Simulation summary

Calculations on Au1 Cu1 Sn2 (R-3, No. 148) (-1% (0001) biaxial strain) with PET-MAD-S 1.6 (machine-learned potential) yield a volume of 20.6 Å3/atom.
Calculations on anatase-type ZrO2 with SevenNet-0+D3(BJ) (machine-learned potential) yield a volume of 14.7 Å3/atom. As measured, ZrO2 (P21/c) has a volume of 11.72 Å³/atom (diffraction).
Calculations on zincblende SnC with SevenNet-l3i5 (machine-learned potential) yield a volume of 16.5 Å3/atom.
Calculations on wurtzite ZnS (P63mc, No. 186) (wurtzite input cell) with r2SCAN meta-GGA yield a volume of 19.6 Å3/atom. In experiments on it, the volume is 19.81 Å³/atom (diffraction).
Calculations on Ca1 S2 Sn1 (R-3m, No. 166) with rSCAN yield a volume of 24.1 Å3/atom.
With revTPSS, we obtain for Ni1 Se1 (Fm-3m, No. 225) a volume of 14.9 Å3/atom. Experiment gives Ni1 Se1 (P63/mmc) a volume of 15.51 Å³/atom (diffraction).
With DFT (PBEsol), we obtain for orthorhombic tridymite (SiO2) (C2221, No. 20) (under uniaxial strain of +1.5% in the [010] direction) a volume of 15.6 Å3/atom. As measured, unstrained SiO2 (C2221) has a volume of 15.08 Å³/atom (diffraction).
With EAM (force field), we obtain for Mo5 Ta1 (Cmmm, No. 65) a volume of 15.9 Å3/atom.
With MACE-MPA-0 (machine-learned potential), we obtain for Ba2 O6 Sr1 W1 (R-3, No. 148) (under uniaxial strain of -0.5% in the [0001] direction) a volume of 16.5 Å3/atom.
With PET-MAD-S 1.6 (machine-learned potential), we obtain for Al1 Mo1 Ru2 (Fm-3m, No. 225) a volume of 14.2 Å3/atom.
With DFT (PBEsol), we obtain for Mo2 Nb1 (P-3m1, No. 164) a volume of 16.0 Å3/atom.
Calculations on Ba2 O6 Pb1 Ti1 (P4/mmm, No. 123) with r2SCAN meta-GGA yield a volume of 14.3 Å3/atom.
With GFN1-xTB (tight binding), we obtain for β-Si3N4 (P63/m) (at 6 GPa) a volume of 11.0 Å3/atom. Experimentally, Si3N4 (P63/m) at ambient pressure has a volume of 10.39 Å³/atom (150 K, diffraction).
Calculations on S1 Se1 Sn2 (P4/nmm, No. 129) with PET-MAD-S 1.6 (machine-learned potential) yield a volume of 27.4 Å3/atom.
Calculations on ZnGeSi2O7 (C2) with DFT (PBEsol) yield a volume of 10.3 Å3/atom.
Calculations on Pt2 S7 Se1 Sn2 (Cm, No. 8) (under uniaxial strain of +3% in the [100] direction) with SevenNet-l3i5+D3(BJ) (machine-learned potential) yield a volume of 20.9 Å3/atom.
Calculations on In1 Mg14 Zn1 (Amm2, No. 38) with DFT (PBE) yield a volume of 22.3 Å3/atom.
With SevenNet-0 (machine-learned potential), we obtain for Ge3 Si3 Sn2 (Pm, No. 6) a volume of 24.9 Å3/atom.
Calculations on Cr1 N2 W1 (P63/mmc, No. 194) with DFT (PBE) (remark: doubtful) yield a volume of 9.3 Å3/atom.
Calculations on Ti5Nb (Pmmm) (-1.2% biaxial strain in the (010) plane) with DFT (PBE) yield a volume of 17.4 Å3/atom.
With EAM (force field), we obtain for dhcp Co (P63/mmc) a volume of 11.2 Å3/atom. In the lab, Co (Fm-3m) shows a volume of 11.13 Å³/atom (diffraction).
With DFT (PBEsol), we obtain for Ca1 Mo1 O3 (Cmcm, No. 63) (-1.5% (001) biaxial strain) a volume of 10.8 Å3/atom. Experimentally, unstrained Ca1 Mo1 O3 (Pnma) has a volume of 11.84 Å³/atom (diffraction).
With SevenNet-l3i5 (machine-learned potential), we obtain for Cs2CuPBr6 (P4/mmm) a volume of 31.2 Å3/atom.
Calculations on Cl6 Cs3 Sc1 (Fm-3m, No. 225) with SCAN yield a volume of 37.0 Å3/atom. Experimentally, it has a volume of 34.44 Å³/atom (293 K, diffraction).
Calculations on Ge4 Li9 (P63/mmc, No. 194) (under uniaxial strain of +2.4% in the [0001] direction) with PET-MAD-S 1.6 (machine-learned potential) yield a volume of 15.9 Å3/atom. In experiments on unstrained Ge4 Li9 (Cmcm), the volume is 16.61 Å³/atom (diffraction).
With RPBE+D3, we obtain for hcp Mg (under 4 GPa) a volume of 21.1 Å3/atom. In the lab, Mg (P63/mmc) at ambient pressure shows a volume of 23.24 Å³/atom (diffraction).
With PBE+U, we obtain for Cr2 Gd1 La1 O6 (P4/mmm, No. 123) a volume of 11.8 Å3/atom.
With PBE+U, we obtain for Co1 Ge1 Na1 O4 (P6222, No. 180) a volume of 15.5 Å3/atom.
With DFT (PBEsol), we obtain for Pb3 Si5 (Pmm2, No. 25) a volume of 26.6 Å3/atom.
Calculations on delta′-Ti2N (I41/amd, No. 141) (+1% (100) biaxial strain) with PET-MAD-S 1.6 (machine-learned potential) yield a volume of 12.7 Å3/atom. As measured, unstrained Ti2N (I41/amd) has a volume of 12.58 Å³/atom (diffraction).
With DFT-LDA, we obtain for Cd1 S1 (Cmc21, No. 36) a volume of 24.2 Å3/atom. Experiment gives Cd1 S1 (F-43m) a volume of 24.81 Å³/atom (diffraction).
With DFT-LDA, we obtain for Heusler Co2MnSi (Fm-3m, No. 225) a volume of 10.4 Å3/atom. When Co2MnSi (Fm-3m) is measured, the volume is 11.09 Å³/atom (diffraction).